DFT results

According to SevenNet-0 (machine-learned potential), CuGaS2 in C2/m has a mean atomic volume of 20 Å³ per atom. Experiment gives CuGaS2 (I-42d) a volume of 18.75 Å³/atom (diffraction).

According to PET-OMat-S (machine-learned potential), alpha-BaCu2Se2(001) (10.6-Å-thick slab) has a surface energy per unit area of 0.5 J/m².

According to hybrid DFT (HSE06), Mg2CdZn2Se5 in R3m has a calculated E_g^dir of 2.152 eV.

According to DFT (PBEsol), neutral V_Pd in Sc4Pd2AuAg in R-3m (supercell size: 32 atoms) has a DOS within ~0.4 eV of E_F of 0.881 states/eV per atom.

At the DFT (PBEsol) level, Cd2Zn2S3Se in Cm shows an electron effective mass of 0.13 m_e.

According to SCAN+rVV10, a 2D sheet of RhTeBr has an IP of 6.1 eV.

At the DFT (PBEsol) level, LaReIn5 in P4/mmm shows a calculated VBM–CBM gap of 0.0 eV.

At the TM level, AgBSe2(110) in I-42d (6.0-Å-thick slab) shows an electron affinity χ of 3.7 eV.

According to PBEsol+D3, neutral V_Al (site 3 of 3) in InAl3As4 in P3m1 (supercell size: 32 atoms) (remark: doubtful: the moment doesn't fit the electron count, so bands are partly filled on this k-mesh) has a net spin magnetization integrated over the cell of 0.795 μB and a maximum spin magnetic moment on a single atom of 0.194 μB.

According to DFT (r2SCAN), VIn2AlO6 in R3 has a cell length a of 5.216 Å and a length of lattice vector c of 13.68 Å.

According to TM, Cu2GeS3 in Imm2 has a DOS within ~0.4 eV of E_F of 0.126 states/eV per atom.

At the hybrid DFT (HSE06) level, neutral V_Ga (6-fold site) in Sr3Ni3Ga4 in R3m (relative to the pure elements, supercell of 30 atoms) (remark: doubtful: it includes the strain energy of another functional's geometry) shows a ΔE_f of 2.1 eV.

At the r2SCANh level, Cd4Hg3S6Se in P1 shows a calculated largest energy gap near the Fermi level of 1.051 eV and a calculated E_LUMO − E_HOMO of 1.051 eV.

According to hybrid DFT (HSE06), Cu_Ni (site 2 of 2) in TiWNi2Si2 in P2_1/m (substitution level 1/8) has a DOS within ~0.4 eV of E_F of 0.394 states/eV per atom.

According to PET-OMAD-S (machine-learned potential), TlIn3Cu2Cl4Br4 in Amm2 has a Hill shear modulus of 10.85 GPa, a VRH Young's modulus of 29.32 GPa, a Γ-point frequency of the computational cell's topmost phonon branch of 278.7 cm^-1, a ν (Hill average) of 0.352, a polycrystalline longitudinal sound velocity of 2.970 km s⁻¹ and a transverse sound velocity v_t of the polycrystalline aggregate of 1.421 km s⁻¹.

According to PET-OMAD-S (machine-learned potential), WPt2Ge3 in Pmc21 (remark: without LO-TO splitting) has a highest phonon wavenumber at q = 0 (without LO–TO splitting) of 269 cm^-1.